Computed values

crystal  symmetry  system  theory  largest atomic spin magnetic moment [μ_B]  experiment
MnP-type iron(III) phosphide  -  +3.38% shear, axes [010] and [001]  r2SCAN  1.125  unstrained FeP (orthorhombic MnP-type, Pnma): ordered moment = 0.4 μB (for Fe, neutron powder diffraction)
Ba6Y2Cr4O15  C2  -  r2SCAN  2.780  -
FeNiP  No. 6  +2% biaxial (010) strain at constant perpendicular cell length  PBEsol  2.196  -
Se5VW  No. 31  external pressure of 2.5 GPa  PBE  0.663  -